Simulation summary

compound & space group & case & functional & remark & calculated VBM–CBM gap [eV] & measured \\
\hline
tetragonal ordered Mg₀.₂₅Zn₀.₇₅O & I4̄2m, no. 121 & +3% biaxial strain in the (100) plane & r2SCAN meta-GGA & - & 1.7 & Mg0.25Zn0.75O (alloy, wurtzite, P63mc): band gap = 3.8 eV (film, 300 K, optical absorption) \\
tetragonal strontium niobium titanium oxide (Sr₂NbTiO₆) & P4/mmm, no. 123 & +2% uniaxial strain along [001] & optB86b-vdW & - & 0.0 & - \\
tetragonal GeSb₂S₄ & I4̄m2, no. 119 & at 2 GPa & r²SCAN+rVV10 & - & 0.0 & - \\
rock-salt SrO & Fm-3m & - & HSE06@PBE & - & 5.0 & band gap = 6.0 eV \\
monoclinic intermetallic Ni₂Cu₃ & C2/m, no. 12 & +1.5% biaxial strain in the (100) plane & DFT (PBE) & - & 0.0 & - \\
trigonal gallium aluminum arsenide (Ga₂AlAs₃) & P3m1, no. 156 & -0.8% biaxial strain in the (10-10) plane & HSE06 hybrid DFT & - & 1.4 & - \\
trigonal TiSi₃C₄ & P3m1, no. 156 & - & DFT (PBE) & - & 1.1 & - \\
Si2N2O & Cmc21 & +3% biaxial strain in the (010) plane, other dimensions held & HSE06 hybrid DFT & - & 5.8 & - \\
tetragonal SnHfSiGeO₈ & I4̄m2, no. 119 & - & mBJ & - & 4.6 & - \\
LuGa2AlSe6 & R3 & - & HSE06@PBE & doubtful: the step to a band edge, which was taken from another method's bands, may not hold here & 0.8 & - \\
cubic potassium iodide & Fm3̄m, no. 225 & at 2 GPa & GW (G₀W₀@PBE) & - & 6.2 & KI (rocksalt, Fm-3m) at ambient pressure: band gap = 6.0 eV \\
rhombohedral lanthanum lead zirconium oxide (La₂PbZrO₆) & R3̄, no. 148 & - & DFT (PBEsol) & - & 2.4 & - \\